Calculated properties

PBEsol gives PtNiGeSi in Pmn21 a unit-cell parameter a of 3.508 Å, a cell parameter along the b axis of 5.510 Å, a unit-cell parameter c of 5.830 Å, a ρ_calc of 10.45 g cm⁻³, an average nearest-neighbor distance ⟨dNN⟩ of 2.398 Å and a shortest nearest-neighbor distance of 2.370 Å.
PBE gives a B substitutional on Si (site 2 of 2) in GeSi3O8 in Cmmm, #65 (1 of 6 replaced) a unit-cell parameter a of 6.149 Å, a cell parameter along the b axis of 6.213 Å, a unit-cell parameter c of 5.430 Å, a mean distance between the dopant and its 6 nearest neighbours of 1.957 Å and an atomic volume change ΔΩ/Ω0 of 2.315 %.
PBEsol gives a S substitutional on N in Mg2SnSiN4 in I-4, #82 (25% S substitution) a unit-cell parameter a of 4.949 Å, a unit-cell parameter c of 9.404 Å, an average nearest-neighbor distance at the doped site of 2.297 Å and an atomic volume change ΔΩ/Ω0 of 17.75 %.
PBEsol gives PtAu in R-3m, #166 a unit-cell parameter a of 2.803 Å, a unit-cell parameter c of 14.05 Å, a ρ_calc of 20.44 g cm⁻³, an average nearest-neighbor distance ⟨dNN⟩ of 2.803 Å and a shortest nearest-neighbor distance of 2.803 Å.
PBEsol gives a free-standing 2D crystal of WMoS2Te2 (+2.4% in-plane biaxial strain) a unit-cell parameter a of 3.405 Å, a cell parameter along the b axis of 5.827 Å and an out-of-plane distance between the outermost atoms of 3.615 Å.
PBEsol predicts that a Ga substitutional on Sn (site 2 of 2) in SnC in P63mc, #186 (1 of 16 replaced) has a unit-cell parameter a of 3.535 Å, a unit-cell parameter c of 11.59 Å, a mean distance between the dopant and its 4 nearest neighbours of 2.076 Å and an atomic volume change ΔΩ/Ω0 of -1.394 %.
PBEsol predicts that V substituting for Ta in TaWSi4 in Cmmm (1 in 6) has a unit-cell parameter a of 4.553 Å, a cell parameter along the b axis of 7.943 Å, a unit-cell parameter c of 4.549 Å, a mean distance between the dopant and its 10 nearest neighbours of 2.587 Å and an atomic volume change ΔΩ/Ω0 of -1.030 %.
PBEsol gives a Sb substitutional on Si in 3R-CaSi2 (doped with 6.25% antimony and biaxially strained by -1.2% in the (0001) plane) a unit-cell parameter a of 3.764 Å, a unit-cell parameter c of 15.91 Å, a mean distance between the dopant and its 3 nearest neighbours of 2.589 Å and an atomic volume change ΔΩ/Ω0 of 1.053 %.
PBE+D3(BJ) predicts that In2SeS in C2/m, #12 has a unit-cell parameter a of 11.88 Å, a cell parameter along the b axis of 4.056 Å, a unit-cell parameter c of 8.712 Å, a ρ_calc of 5.818 g cm⁻³, an average nearest-neighbor distance ⟨dNN⟩ of 2.612 Å and a lattice parameter β (conventional cell) of 112.1 degrees.
PBEsol gives P substituting for Se (site 2 of 3) in ZnCr2O2Se2 in Cm (1 in 8) a unit-cell parameter a of 11.90 Å, a cell parameter along the b axis of 6.431 Å, a unit-cell parameter c of 6.659 Å, a mean distance between the dopant and its 4 nearest neighbours of 2.348 Å and an atomic volume change ΔΩ/Ω0 of -1.264 %.
PBEsol predicts that a N substitutional on O in 3R-CuInO2 (1 of 14 replaced) has a unit-cell parameter a of 3.295 Å, a unit-cell parameter c of 17.32 Å, an average nearest-neighbor distance at the doped site of 1.787 Å and an atomic volume change ΔΩ/Ω0 of 0.302 %.
PBE gives Al substituting for Si (next to 1 Co, 6 Ni and 6 Si) in CoNi3Si4 in R3 (25% Al) a unit-cell parameter a of 6.328 Å, a unit-cell parameter c of 7.936 Å, a mean distance between the dopant and its 13 nearest neighbours of 2.592 Å and an atomic volume change ΔΩ/Ω0 of 1.642 %.
PBEsol predicts that a Mn substitutional on Cd (site 6 of 6) in Cd6S3SeTe2 in P3m1, #156 (1 of 18 replaced) has a unit-cell parameter a of 4.285 Å, a unit-cell parameter c of 21.09 Å, a mean distance between the dopant and its 4 nearest neighbours of 2.473 Å and an atomic volume change ΔΩ/Ω0 of -0.902 %.
PBEsol gives B11 TiAg a unit-cell parameter a of 2.872 Å, a unit-cell parameter c of 8.040 Å, a ρ_calc of 7.800 g cm⁻³, an average nearest-neighbor distance ⟨dNN⟩ of 2.819 Å and a shortest nearest-neighbor distance of 2.766 Å. When it is measured, a = 2.903 Å.
PBEsol predicts that TiRuNiAl in P4mm has a unit-cell parameter a of 3.038 Å, a unit-cell parameter c of 5.691 Å, a ρ_calc of 7.417 g cm⁻³, an average nearest-neighbor distance ⟨dNN⟩ of 2.554 Å and a shortest nearest-neighbor distance of 2.541 Å.
PBEsol gives a Eu substitutional on Sr in SrHfP2 in R-3m, #166 (1 of 7 replaced) a unit-cell parameter a of 3.848 Å, a unit-cell parameter c of 20.25 Å, a mean distance between the dopant and its 6 nearest neighbours of 2.914 Å and an atomic volume change ΔΩ/Ω0 of -1.047 %.